Simulation summary

Hf₂NbGe [P4/mmm], neutral Ge-on-Hf antisite (Ge_Hf), 32-site supercell, all Δμ = 0 relative to the elemental phases by r2SCAN-L (remark: doubtful: it includes the strain energy of another functional's geometry) -> defect formation energy 0.92 eV
(100) DyFe₄Si₂ surface [P4₂/mnm], 10.4 Å thick film by DFT-PBEsol -> calculated band-gap energy 0.00 eV
(100) AgBiSF₂ surface [Cmcm], 7.6 Å thick film by r2SCAN+D3(BJ) -> VBM depth below vacuum 6.28 eV
(10-11) Ce₂N₂Se surface [P-3m1], 15.1 Å thick film by TASK -> electron affinity χ 0.92 eV
Ge [P4₃2₁2], Zn substitutional (Zn_Ge) (site 1 of 2), 1 out of 48 by LC-ωPBE (remark: doubtful) -> calculated largest E_g near the Fermi energy 4.127 eV, calculated ε(lowest unoccupied) − ε(highest occupied) 4.127 eV
UNi2Ge2 [I4/mmm] by DFT-PBEsol -> lattice parameter along the a axis 4.006 Å, cell parameter along the c axis 9.594 Å [measured: a = 4.106, c = 9.464 Å (diffraction)]
La₆ZrO₁₂ [R-3], neutral O vacancy defect (v_O) (next to 4 La), 38-site supercell, all Δμ = 0 relative to the elemental phases by DFT (LDA) (remark: doubtful: it includes the strain energy of another functional's geometry) -> defect formation energy 0.10 eV
MnFe₂Co₂Ni₇ [P4/mmm], Ga substitutional on Fe (Ga_Fe), 1 out of 8 by DFT-r2SCAN -> DOS within ~0.4 eV of E_F 0.624 states/eV per atom, spin polarisation in the vicinity of the Fermi level -52.03 %, total magnetization of the cell 67.83 Bohr magnetons, largest atomic spin magnetic moment 3.625 Bohr magnetons
MgCd2ZnO4 [P2/m], neutral O vacancy (next to 3 Cd, 1 Mg and 2 Zn), 32-atom cell, from the pure elements by DFT-HSE06 -> defect formation energy 3.26 eV
Ca2IrCuN [P4/mmm], neutral Ca vacancy, 30-atom cell by r2SCAN+SOC -> DOS within ~0.4 eV of E_F 0.372 states/eV per atom
SnNi₂S₃ [P-3m1] by SevenNet-l3i5 (machine-learned potential) -> atomic volume 18.0 Å3/atom
BaZrO3 [I4/mcm], Y substituting for Ba, 1 in 8 by vdW-DF3-opt1 (remark: doubtful: it includes the strain energy of another functional's geometry) -> substitution energy E_sub 1.41 eV